## KBeP (P-6m2)
HSEsol results
atomic volume: 20 A^3/atom

## Cu2HgPbS4 (I-42m)
vdW-DF-C09 results
atomic volume: 22 A^3/atom

## Cd3Ir2Ag (P4/mmm)
DFT (PBEsol) results
atomic volume: 17 A^3/atom

## Hg4SeTe3 (R-3m)
SevenNet-0 (machine-learned potential) results
atomic volume: 28 A^3/atom

## Ti6Nb3NiPd2 (Cmmm)
hybrid DFT (HSE06) results
atomic volume: 16 A^3/atom

## ZnV2O6 (Amm2), biaxial ε_∥ = -1%, (001) plane
DFT (r2SCAN) results
atomic volume: 15 A^3/atom
measured: unstrained ZnV2O6 (C2): volume = 11.07 Å³/atom (diffraction)

## GaAl2N3 (I-4m2), under an applied pressure of 1.5 GPa
PET-OMat-S (machine-learned potential) results
atomic volume: 11 A^3/atom

## BaSr2As2 (P-3m1)
MACE-MPA-0 (machine-learned potential) results
atomic volume: 36 A^3/atom